Computed values

Na4GaI5 (space group C2/m), (100) surface, 6.6 Å film
functional: DFT (LDA)
specific surface energy: 0.42 J m-2

A15 AlMo<sub>3</sub> (space group Pm-3n, No. 223), Ru at the Mo position, 1 out of 24
functional: DFT-HSE06
density of electronic states g(E) within roughly 0.4 eV on either side of the Fermi level: 0.397 states/eV per atom

NiPdLaSb<sub>2</sub> (100) surface (space group P4/nmm, No. 129), d<sub>slab</sub> = 6.8 Å
functional: DFT-HSE06
calculated electronic band gap: 0.00 eV

Ga<sub>3</sub>InSe<sub>4</sub> (space group Cm, No. 8), freestanding sheet, 2-layer-thick film
functional: r2SCAN+D3(BJ)
cleaving energy: 0.27 J m-2

Ti<sub>3</sub>Zr<sub>2</sub>N<sub>5</sub> (010) surface (space group Immm, No. 71), d<sub>slab</sub> = 6.6 Å
functional: DFT (LDA)
remark: doubtful
density of electronic states g(E) within roughly 0.2 eV on either side of the Fermi level: 0.460 states/eV per atom

In<sub>6</sub>Co<sub>4</sub>Ca (space group I-42m, No. 121)
functional: SevenNet-0 (machine-learned potential)
K<sub>0</sub>: 61 GPa

Sc2Fe3Cu (space group P63/mmc)
functional: MACE-MPA-0 (machine-learned potential)
lowest q = 0 optical phonon frequency ν<sub>opt</sub> (minus sign if imaginary): 100.9 cm-1

FeMn (11-20) surface (space group P-6m2, No. 187), d<sub>slab</sub> = 4.9 Å
functional: MEAM (force field)
specific surface energy: 1.90 J m-2

IrCu3Al6 (space group P3m1), (11-20) surface, 8.3 Å film
functional: DFT-r2SCAN
density of electronic states g(E) within roughly 0.2 eV on either side of the Fermi level: 0.253 states/eV per atom

cubic barium difluoride (110) surface (space group Fm-3m, No. 225), d<sub>slab</sub> = 8.7 Å
functional: DFT-r2SCAN
electron affinity χ: 0.38 eV

YSr<sub>2</sub>S<sub>3</sub> (space group P-3m1, No. 164)
functional: DFT-PBEsol
C<sub>33</sub>: 113.8 GPa
C<sub>44</sub>: 58.31 GPa
polycrystalline Poisson's ratio ν (Hill average): 0.236
polycrystalline longitudinal sound velocity: 5.500 km s⁻¹
isotropic aggregate V<sub>S</sub>: 3.235 km s⁻¹
Debye temperature from elastic wave velocities: 370.1 K

ReTl<sub>2</sub>Cl<sub>6</sub> (space group Fm-3m, No. 225), Cd at the Tl position, 1 out of 8
functional: DFT-r2SCAN
remark: not the ground state; doubtful
total magnetic moment per cell: 11 μB
largest local magnetic moment (spin contribution): 2.004 μB

Zn<sub>2</sub>CdSe<sub>2</sub>Te (11-20) surface (space group P3m1, No. 156), d<sub>slab</sub> = 8.4 Å
functional: r2SCAN+rVV10
electron affinity χ: 3.76 eV

NiRuSc<sub>2</sub> (110) surface (space group P4/mmm, No. 123), d<sub>slab</sub> = 13.5 Å
functional: BEEF-vdW
workfunction: 4.07 eV

CaCu2O3 (space group Pmmn)
functional: DFT-r2SCAN
lattice parameter a: 4.053 Å
cell parameter along the b axis: 10.23 Å
c lattice constant: 3.518 Å
mass per unit volume: 4.899 g cm⁻³
avg. NN distance r<sub>NN</sub>: 1.930 Å
shortest interatomic distance: 1.856 Å
observed: a = 9.949 Å (orthorhombic buckled two-leg ladder, 10 K, Pmmn setting, neutron powder diffraction, on the paper's own axes)

Mn<sub>3</sub>Se<sub>4</sub>Te<sub>2</sub> (space group P3m1, No. 156), neutral Te-on-Se antisite (site 1 of 4), 36 atoms per supercell
functional: DFT (LDA)
density of electronic states g(E) within roughly 0.4 eV on either side of the Fermi level: 0.743 states/eV per atom
spin polarization around the Fermi energy: -19.76 %
total magnetic moment per cell: 34.02 μB
largest local magnetic moment (spin contribution): 3.013 μB

Ni<sub>2</sub>Co<sub>5</sub>Mn<sub>3</sub> (space group P4/mmm, No. 123)
functional: DFT-HSE06
remark: not the ground state; doubtful: it includes the strain energy of another functional's geometry
E<sub>f</sub>: 0.13 eV per atom

Fe<sub>4</sub>Cs<sub>2</sub>SbP<sub>3</sub> (space group Amm2, No. 38)
functional: DFT-PBEsol
mass per unit volume: 5.491 g cm⁻³
avg. NN distance r<sub>NN</sub>: 2.472 Å
lattice parameter a: 5.421 Å
cell parameter along the b axis: 5.408 Å
c lattice constant: 14.52 Å
mean bond length at the P site for 4-fold coordination: 2.158 Å

Pb<sub>3</sub>MgS<sub>2</sub>Se<sub>2</sub> (space group Pmm2, No. 25), neutral S vacancy (next to 6 Pb), 32 atoms per supercell
functional: DFT-r2SCAN
calculated electronic gap between occupied and empty levels: 0.000 eV

CoSc<sub>2</sub>Si<sub>2</sub> (space group C2/m, No. 12), neutral Sc vacancy (6-fold site), 30 atoms per supercell
functional: DFT-r2SCAN
mean outward relaxation of the nearest neighbours around the defect: -0.011 Å
largest displacement magnitude among host-lattice atoms: 0.167 Å

Pd<sub>4</sub>MoNb (110) surface (space group Pmmm, No. 47), d<sub>slab</sub> = 9.0 Å
functional: MS0
calculated electronic band gap: 0.00 eV

Zr<sub>6</sub>ScN<sub>8</sub> (space group Fm-3m, No. 225), neutral N vacancy (6-fold site), 30 atoms per supercell, pure elements as reference
functional: MS-PBEl
remark: doubtful: it includes the strain energy of another functional's geometry
formation energy E<sub>f</sub>: 3.71 eV

FeMn<sub>3</sub>Si<sub>4</sub> (space group R3, No. 146), neutral Fe vacancy, 32 atoms per supercell
functional: DFT-r2SCAN
mean outward relaxation of the nearest neighbours around the defect: -0.038 Å
largest displacement magnitude among host-lattice atoms: 0.191 Å

Cu<sub>3</sub>Ta<sub>2</sub> (space group I4/mmm, No. 139)
functional: DFT-PBEsol
density of electronic states g(E) within roughly 0.4 eV on either side of the Fermi level: 0.758 states/eV per atom

SnGaNi (space group F-43m, No. 216)
functional: DFT (LDA)
density of electronic states g(E) within roughly 0.4 eV on either side of the Fermi level: 0.368 states/eV per atom

WTa<sub>10</sub> (100) surface (space group C2/m, No. 12), d<sub>slab</sub> = 17.5 Å
functional: DFT-r2SCAN
workfunction: 3.57 eV

MnP-type PdSi (space group Pnma), Mn substituting for Pd, 1 in 16
functional: DFT-HSE06
remark: doubtful: it includes the strain energy of another functional's geometry
substitutional energy: 2.29 eV

AuAgCs<sub>2</sub>Cl<sub>2</sub>Br<sub>4</sub> (100) surface (space group I4/mmm, No. 139), d<sub>slab</sub> = 15.1 Å
functional: mBEEF
remark: doubtful: it includes the strain energy of another functional's geometry
specific surface energy: 0.13 J m-2

GaInSSe (space group C2/m, No. 12), Ge at the Ga position, 1 out of 6
functional: HSE06+D3(BJ)
calculated width of the largest electronic gap close to E<sub>F</sub>: 0.593 eV
calculated electronic gap between occupied and empty levels: 0.430 eV
total magnetic moment per cell: 1 μB
largest local magnetic moment (spin contribution): 0.192 μB

Ti<sub>5</sub>S<sub>4</sub> (110) surface (space group I4/m, No. 87), d<sub>slab</sub> = 13.2 Å
functional: DFT-r2SCAN
workfunction: 3.51 eV

Ti<sub>7</sub>HfN<sub>4</sub> (space group Imm2, No. 44)
functional: DFT-PBEsol
K<sub>0</sub>: 215 GPa

FeTaB (10-10) surface (space group P-62m, No. 189), d<sub>slab</sub> = 10.2 Å
functional: DFT-HSE06
remark: doubtful
workfunction: 3.85 eV